First-principles data

CaIr6Ge3Si [P-6m2] was studied in DFT-r2SCAN, where its incompressibility equals 228 GPa.
Ca3Ir [Pnma] was studied in DFT-r2SCAN, where its shear modulus G equals 20.3 GPa, its modulus of elasticity in tension equals 51.5 GPa, its Poisson coefficient equals 0.27, its D_calc equals 4.51 g/cc, its incompressibility K equals 34.7 GPa and its universal elastic anisotropy (AU) equals 0.61.
Zn5RhTi6 [Immm] was studied in DFT-r2SCAN (remark: metallic, and in good metals electrons carry most of the heat), where its B/G ratio equals 2.68, its longitudinal speed of sound equals 5.38 km/s, its S-wave velocity VS equals 2.69 km/s, its mean sound speed equals 3.01 km/s, its T_Debye equals 362 K and its κph,min equals 0.97 W m⁻¹ K⁻¹.
C7H8O3 [P-1] was studied in r²SCAN+rVV10, where its CBM effective mass equals 12.00 m0.
PdTl2Br3F [Amm2] was studied in r²SCAN+rVV10, where its distance between the nearest palladium and fluorine atoms equals 2.04 Å, its distance between the nearest palladium and bromine atoms equals 2.39 Å and its distance between the nearest thallium and fluorine atoms equals 2.81 Å.
Within DFT-r2SCAN, GaZn2AuCa [Imm2] is found to have a CIELAB lightness L* of 88, a color coordinate a* of -1, a colour coordinate b* of 6 and a CIELAB chroma of 6.
Li3ScB2O6 [P21/c] was studied in r²SCAN + SOC, where its hole-band spin splitting equals 0.00 meV, its coefficient α of the SOC-induced valence-band spin splitting equals 0.00 eV Å, its CB spin splitting equals 0.00 meV and its coefficient α of the linear-in-k spin splitting in the conduction band equals 0.00 eV Å.
C22H25NO5S [P1] was studied in r²SCAN+rVV10, where its CBM effective mass equals 40.00 m0.
PtPdTeO6 [P-31c] was studied in DFT-r2SCAN, where its CBM effective mass equals 1.50 m0.
Within r²SCAN+rVV10, C8H5F3N2O [P-1] is found to have an average volume per atom of 9.8 Å3/atom. Experimentally, C8H5F3N2O (P-1) has a volume of 10.94 Å³/atom (295 K, diffraction).
Within r²SCAN+U+rVV10, MoLiBr6 [C2/m] is found to have an avg. Bader charge (Li) of 0.91 e, an avg. Bader charge (Mo) of 1.80 e and an avg. Bader charge (Br) of -0.45 e.
Within DFT-r2SCAN, TaP2O7 [P21] is found to have a tantalum electric field gradient (Vzz) of 14.1 ×10²¹ V/m², a (Vxx − Vyy)/Vzz at the Ta site of 0.58, a size of the Ta NMR quadrupolar coupling CQ of 1079 MHz and a highest NQR transition frequency for Ta of 223 MHz.
Within DFT-r2SCAN, ZnRh4Hf3 [R-3m] is found to have a 5d-projected electron count per Hf site in the occupied bands of 2.9, a mean energy of the filled hafnium 5d states measured from the Fermi level of -3.50 eV, a 4d-projected electron count per Rh site in the occupied bands of 8.4, a mean energy of the filled rhodium 4d states measured from the Fermi level of -3.38 eV, a 3d-projected electron count per Zn site in the occupied bands of 10 and a mean energy of the filled zinc 3d states measured from the Fermi level of -7.52 eV.
Within r²SCAN+rVV10, AuCe2S4 [C2/m] is found to have a computed band gap of 0.00 eV.
Ga4MgSc2Y [R-3m] was studied in DFT-r2SCAN, where its reflectance at a wavelength of 450 nm equals 58 %, its reflectance at a wavelength of 550 nm equals 59 %, its reflectance at a wavelength of 633 nm equals 60 % and its reflectance at a wavelength of 650 nm equals 60 %.
Within r²SCAN+U, BaCu4VO17P4 [P4212] is found to have a size of the Cu NMR quadrupolar coupling CQ of 60.1 MHz, a highest NQR transition frequency for Cu of 30.0 MHz, a vanadium electric field gradient (Vzz) of 8.98 ×10²¹ V/m², a (Vxx − Vyy)/Vzz at the V site of 0.00, a size of the V NMR quadrupolar coupling CQ of 11.3 MHz and a highest NQR transition frequency for V of 2.42 MHz.
The 119Sn Mössbauer spectrum of LiTlSnTe2 [C2/m] was studied in r²SCAN+rVV10, where its isomer shift (IS) at the Sn site relative to CaSnO3 or SnO2 equals 3.10 mm/s, its electric quadrupole splitting at the tin nucleus equals 0.69 mm/s, its tin electric field gradient (Vzz) equals -8.19 ×10²¹ V/m² and its (Vxx − Vyy)/Vzz at the Sn site equals 0.24.
Within DFT-r2SCAN, AlZn3Cu2 [Fddd] is found to have a mean Bader atomic volume of copper of 14.3 Å3, a mean Bader atomic volume of zinc of 13.6 Å3 and a mean Bader atomic volume of aluminum of 9.2 Å3.
Within DFT-r2SCAN, Ba3NaSbO6 [R-3c] is found to have a size of the Ba NMR quadrupolar coupling CQ of 70.2 MHz, a highest NQR transition frequency for Ba of 37.8 MHz, an antimony electric field gradient (Vzz) of -0.57 ×10²¹ V/m², a (Vxx − Vyy)/Vzz at the Sb site of 0.00, a size of the Sb NMR quadrupolar coupling CQ of 7.42 MHz and a highest NQR transition frequency for Sb of 2.23 MHz.
Within r²SCAN + SOC, ScZrCoIr [F-43m] is found to have a spin contribution to the magnetization of 0.18 T.
Within r²SCAN+U, cryolite-type sodium hexafluorovanadate(III) is found to have a depth of the other spin channel's band edge below the valence band maximum of 3.57 eV and an opposite-spin conduction band edge above the CBM of 1.23 eV.
USr3NaO6 [R-3c] was studied in r²SCAN+U, where its energy above the convex hull equals 0.0 meV/atom and its D_calc equals 5.86 g/cc.
Mo4VTi3 [Immm] was studied in DFT-r2SCAN, where its mean Bader atomic volume of titanium equals 11.1 Å3, its mean Bader atomic volume of vanadium equals 12.5 Å3 and its mean Bader atomic volume of molybdenum equals 19.5 Å3.
Fe3VTa4 [Pmmm] was studied in DFT-r2SCAN, where its single-crystal elastic constant C44 equals 93.3 GPa, its single-crystal elastic constant C55 equals 60.4 GPa and its single-crystal elastic constant C66 equals 63.0 GPa.